DFT results

- Li2CdTiO4 in P2/c: HSEsol calculated least direct gap 4.76 eV, calculated band gap with spin-orbit coupling 4.54 eV, density 5.08 g/cm³, energy above competing phases 61 meV/atom
- O$_{14}$Sr$_5$W$_3$ in Cc: HSE06 calculated least direct gap 4.16 eV, calculated band gap with spin-orbit coupling 3.93 eV, density 6.37 g/cm³, energy above competing phases 56 meV/atom
- Au$_3$Bi$_4$Nd$_3$ in I$\bar{4}$3d: r2SCAN+rVV10 (remark: 4f levels left out) calculated least direct gap 0.62 eV
- cubic BaSnO3 in Pm-3m: HSE06 calculated least direct gap 2.95 eV, calculated band gap with spin-orbit coupling 2.51 eV; vs experimental value: smallest direct gap 3.57 eV (cubic perovskite, single crystal, 300 K, STEM-EELS), band gap 3.17 eV (cubic perovskite, single crystal, 5 K, optical absorption)
- defect chalcopyrite In$_2$Se$_4$Zn: HSE06 calculated least direct gap 1.94 eV, calculated band gap with spin-orbit coupling 1.80 eV; vs experimental value: smallest direct gap 1.82 eV (thiogallate, 300 K, optical), band gap 1.82 eV
- N$_3$ScW in R3c: HSE06 calculated least direct gap 2.50 eV
- BiO$_4$Zr in P$\bar{1}$: HSE06 calculated least direct gap 2.11 eV
- LiMoO$_4$Rb in Cc: HSE06 calculated least direct gap 6.17 eV
- TiTaSbO6 in P-1: r2SCANh calculated least direct gap 3.57 eV, calculated band gap with spin-orbit coupling 3.51 eV, density 6.76 g/cm³, energy above competing phases 8 meV/atom
- MgAl2GeN4 in I-42m: HSE06 calculated least direct gap 4.70 eV
- AsS$_6$Sb$_3$ in Pmc2$_1$: HSE06 calculated least direct gap 1.48 eV
- As$_6$Sn$_2$Sr$_5$ in Pbam: HSE06 calculated least direct gap 0.72 eV
- Hf$_3$Ni$_4$Sb$_4$ in I$\bar{4}$2m: r2SCAN calculated least direct gap 1.14 eV
- Ca$_3$MgSe$_4$ in Pm$\bar{3}$m: HSE06 calculated least direct gap 2.04 eV, calculated band gap with spin-orbit coupling 1.89 eV
- CdZnGe2P4 in I-4: HSE06 calculated least direct gap 1.96 eV
- STeZn$_2$ in I$\bar{4}$2d: HSE06 calculated least direct gap 2.42 eV, density 5.00 g/cm³, energy above competing phases 39 meV/atom
- HgLi$_2$SnTe$_4$ in I$\bar{4}$2m: HSE06 calculated least direct gap 1.27 eV
- S$_2$Sc$_2$Te in Immm: HSE06+D3 calculated least direct gap 2.00 eV, density 3.93 g/cm³, energy above competing phases 43 meV/atom
- Bi2Sb2Te3Se3 in R3m: HSE06+D3 calculated least direct gap 0.37 eV, density 7.40 g/cm³, energy above competing phases 1 meV/atom
- HgS$_3$Sn in C222$_1$: r2SCAN calculated least direct gap 1.48 eV
- beta-Al2TiO5 in Cmcm: r2SCANh calculated least direct gap 4.70 eV, density 3.75 g/cm³, energy above competing phases 25 meV/atom; vs experimental value: density 3.67 g/cm³ (orthorhombic, 298 K)
- AgMgGaTe3 in Cm: HSE06 calculated least direct gap 1.04 eV, calculated band gap with spin-orbit coupling 0.93 eV, density 5.06 g/cm³, energy above competing phases 27 meV/atom
- Mg2GaSbN4 in Pc: HSE06 calculated least direct gap 2.89 eV
- Bi$_2$S$_3$ in Pnma: HSE06+D3 calculated least direct gap 1.92 eV, density 7.23 g/cm³, energy above competing phases -90 meV/atom; vs experimental value: density 6.78 g/cm³ (bismuthinite); Bi2S3 (Pnma): smallest direct gap 1.7 eV (electrodeposited film)
- Ca$_3$N$_4$U in I4/mmm: r2SCAN calculated least direct gap 1.67 eV, calculated band gap with spin-orbit coupling 1.21 eV
- AgAsPtS$_2$ in Cmc2$_1$: HSE06 calculated least direct gap 1.14 eV
- In$_2$Se$_5$ in C2/m: HSE06+D3 calculated least direct gap 1.71 eV, calculated band gap with spin-orbit coupling 1.41 eV, density 5.81 g/cm³, energy above competing phases 60 meV/atom
- AsSeTe in P2$_1$/c: HSE06+D3 calculated least direct gap 0.29 eV, density 5.96 g/cm³, energy above competing phases 47 meV/atom
- AgIn$_2$SbTe$_2$ in I$\bar{4}$m2: HSE06 calculated least direct gap 0.50 eV
- KInW2O8 in P-3m1: r2SCAN calculated least direct gap 5.24 eV
- BaGd$_2$Se$_4$ in Pnma: HSE06 calculated least direct gap 2.19 eV
- kesterite-type Cu$_2$SiTe$_4$Zn: HSE06 calculated least direct gap 1.45 eV; vs experimental value: Cu2SiTe4Zn (stannite, I-42m): band gap 1.47 eV (300 K, direct)